Computed values

When RuTa3 (P4/mmm, #123) is calculated with LAK, the DOS near E_F (about ±0.4 eV) is 0.470 states/eV per atom.

When an O substitutional on N (site 2 of 2) in CHf8N4 (R-3m, #166) (1/8 substitution) is calculated with DFT-PBEsol, the DOS near E_F (about ±0.4 eV) is 0.444 states/eV per atom.

We ran HISS on a two-dimensional (2D) nanosheet of BrH4P (P4/nmm, #129) (layer number N = 1) and found that its valence band maximum below the vacuum level is 7.5 eV.

When Ca2MgMoO6 (Fm-3m, #225) is calculated with DFT-r2SCAN, the VRH shear modulus G is 87.83 GPa, the E_VRH is 221.0 GPa, the elastic modulus C11 is 284.3 GPa, the elastic modulus C12 is 86.27 GPa, the elastic modulus C44 is 81.08 GPa and the Poisson's ratio (Hill) is 0.258.

We ran TASK on the (001) surface of TiSiO4 (P-421m) (17.1 Å film) and found that its E_vac − E_CBM is 2.5 eV.

We ran DFT-PBEsol on a (1 1 1)-oriented L12 Ni3Sn surface (6.4 Å thin film) and found that its theoretical VBM–CBM gap is 0.0 eV. Experimentally, bulk Ni3Sn (P63/mmc) has a band gap of 0 eV (a metal, no gap).

We ran DFT-r2SCAN on a neutral native P interstitial in Al2NP (P-4m2, #115) (32 atoms/cell) and found that its maximum host-atom displacement is 0.980 Å.

When a neutral native O interstitial in Li2O4SiSr (I-42m, #121) (32 atoms/cell) is calculated with DFT-HSE06, the theoretical largest gap near E_F is 6.744 eV and the theoretical gap between the highest occupied and lowest unoccupied levels is 6.744 eV.

When the (100) surface of Ba2Ag3Se2S2 (I4/mmm) (9.5 Å film) is calculated with DFT-PBEsol, the DOS near E_F (about ±0.2 eV) is 0.289 states/eV per atom.

When a neutral Zn vacancy defect (site 2 of 3) in Al2O6Zn3 (R3m, #160) (pure-element reservoirs, 44-atom supercell) is calculated with DFT-HSE06 (remark: doubtful: it includes the strain energy of another functional's geometry), the defect formation enthalpy ΔH_f is 6.5 eV.

We ran TM on neutral antisite La on the Pd sublattice in LaO4Pd2 (I4_1/a, #88) (pure-element reservoirs, 28-atom supercell) (remark: doubtful: it includes the strain energy of another functional's geometry) and found that its defect formation enthalpy ΔH_f is -5.9 eV.

When the (10-10) surface of La6IrCo (R-3) (7.8 Å film) is calculated with DFT-r2SCAN, the work function Φ is 2.7 eV.

We ran DFT-PBEsol on INaO6Pd (P312, #149) and found that its VRH shear modulus G is 31.37 GPa, its E_VRH is 80.01 GPa, its elastic modulus C11 is 195.8 GPa and its elastic modulus C12 is 88.58 GPa.

We ran WC on a (1 0 0)-oriented F2O2Rb surface (C2/m, #12) (10.0 Å thin film) and found that its DOS near E_F (about ±0.2 eV) is 0.560 states/eV per atom.

When a (0 0 1)-oriented C3Ti2Zr2 surface (C2/m, #12) (15.8 Å thin film) is calculated with WC, the DOS near E_F (about ±0.2 eV) is 0.615 states/eV per atom.

When Sn substituting for Ta in CuAl2-type Ta2Ni (I4/mcm) (1 in 16) is calculated with DFT-HSE06, the DOS near E_F (about ±0.4 eV) is 0.634 states/eV per atom.

We ran DFT-PBEsol on a (1 0 0)-oriented NiZn13 surface (C2/m, #12) (10.4 Å thin film) and found that its surface energy is 1.1 J m-2.

We ran DFT-PBEsol on neutral antisite Pt on the Pd sublattice in MgPdPt6 (Fm-3m, #225) (pure-element reservoirs, 32-atom supercell) and found that its defect formation enthalpy ΔH_f is 0.0 eV.

When Al5Co4Ir (Cmmm, #65) is calculated with HISS, the theoretical VBM–CBM gap is 0.0 eV.

We ran DFT-r2SCAN on an O substitutional on S in MnS4Yb2 (I4_1/amd, #141) (1/16 substitution) (remark: 4f moments left out) and found that its DOS near E_F (about ±0.4 eV) is 0.000 states/eV per atom, its total magnetization of the cell is 20 Bohr magnetons and its highest spin magnetic moment among all atomic sites is 4.452 Bohr magnetons.

When the (0001) surface of Nb2W3Mo4 (P-3m1) (16.6 Å film) is calculated with DFT-r2SCAN, the work function Φ is 4.1 eV.

We ran r²SCAN+rVV10 on an As substitutional on Ni in Ni3Si (Pm-3m, #221) (1/24 substitution) and found that its DOS near E_F (about ±0.4 eV) is 0.563 states/eV per atom.

We ran DFT-PBEsol on Cl substituting for Te (site 2 of 2) in Y6As2PTe3 (P-1) (1 in 9) and found that its DOS near E_F (about ±0.4 eV) is 0.356 states/eV per atom.

We ran DFT-PBEsol on a neutral Si vacancy defect (site 3 of 3) in CoSi4 (P3_121, #152) (30 atoms/cell) (remark: doubtful: the average over energy may be far from the value at the Fermi level itself, and can even change the other way) and found that its DOS near E_F (about ±0.4 eV) is 0.280 states/eV per atom.

When a (0 1 0)-oriented Nb2Ta surface (Cmmm, #65) (13.9 Å thin film) is calculated with DFT-r2SCAN, the mean nearest-neighbour distance is 2.799 Å, the slab thickness between the outermost nuclei is 11.49 Å and the closest atom–atom distance is 2.768 Å.

We ran DFT-PBEsol on neutral antisite Te on the P sublattice in PTeU (I4/mmm, #139) (30 atoms/cell) and found that its DOS near E_F (about ±0.4 eV) is 2.027 states/eV per atom, its spin polarization around the Fermi energy is 67.72 %, its total magnetization of the cell is 16.49 Bohr magnetons and its highest spin magnetic moment among all atomic sites is 1.556 Bohr magnetons.

We ran rVV10 on Bi3Sb3S2Te7 (P1) and found that its theoretical VBM–CBM gap is 0.4 eV.

We ran DFT-HSE06 on a (0 1 0)-oriented Ag2GeHgSe3Te surface (Cm, #8) (12.6 Å thin film) and found that its valence band maximum below the vacuum level is 6.2 eV.

We ran DFT-r2SCAN on CMo2NRuV (Imm2, #44) and found that its D_calc is 8.817 g/cm^3, its mean nearest-neighbour distance is 2.055 Å, its average bond length from Mo to its 3 closest atoms is 2.093 Å and its average bond length from V to its 3 closest atoms is 2.061 Å.

When BN2Zr4 (P2_1/m, #11) is calculated with DFT-HSE06 (remark: doubtful: the average over energy may be far from the value at the Fermi level itself, and can even change the other way), the DOS near E_F (about ±0.4 eV) is 0.295 states/eV per atom.

We ran DFT-r2SCAN on a Br substitutional on Te (site 2 of 2) in Pd13Te3 (Fd-3m, #227) (1/6 substitution) and found that its unit cell dimension a is 12.79 Å, its mean dopant–neighbour distance over the 8 closest atoms is 2.764 Å and its volumetric strain based on volume per atom is -0.023 %.

We ran DFT (LDA) on MgSb4Te7 (P-3m1, #164) and found that its theoretical largest gap near E_F is 0.208 eV and its theoretical gap between the highest occupied and lowest unoccupied levels is 0.208 eV.